Calculated properties

1. LiCuZr4Sb6 (space group I-42m): SCAN volume 22.1 Å³/atom
2. FeCo7 (space group #187): MEAM (force field) volume 11.2 Å³/atom
3. Ag2Cr3SeS5Te (space group #143): MACE-MPA-0 (machine-learned potential) volume 18.0 Å³/atom
4. Ti4CN (space group #119): PET-MAD-S 1.6 (machine-learned potential) volume 12.9 Å³/atom
5. As2S2Se (space group #109): PET-OMat-S+D3(BJ) (machine-learned potential) (remark: doubtful: it relaxed to a cell whose proportions differ from the given one's by over 8%) volume 24.8 Å³/atom
6. Zn5SeTe4 (space group Imm2): PET-OMat-S (machine-learned potential) volume 28.3 Å³/atom
7. Mg4ZnCd3Te8 (space group R3m): PET-OMat-S (machine-learned potential) volume 34.5 Å³/atom
8. InAlO3 (space group #194): r2SCAN+rVV10 volume 10.8 Å³/atom
9. YScTa2O8 (space group P1): PBEsol volume 11.5 Å³/atom
10. WReSe4 (space group #8): PBE+D3(BJ) volume 19.7 Å³/atom
11. Li2O (space group #225): SevenNet-0 (machine-learned potential) volume 8.4 Å³/atom [lab value: volume = 8.26 Å³/atom (diffraction)]
12. Fe3Co3NiPd2 (space group #157): EAM (force field) volume 12.2 Å³/atom
13. rhombohedral GeTe: PBE volume 28.1 Å³/atom [lab value: GeTe (Fm-3m): volume = 27.16 Å³/atom (diffraction)]
14. SbAsO4 (space group P21/m): r2SCAN+D3(BJ) volume 14.6 Å³/atom [lab value: volume = 14.65 Å³/atom (diffraction)]
15. zinc-blende GaP (space group F-43m): LDA volume 19.7 Å³/atom [lab value: volume = 20.24 Å³/atom (diffraction)]
16. Zn8S4Se3Te (space group #6): PET-OMAD-S (machine-learned potential) volume 21.4 Å³/atom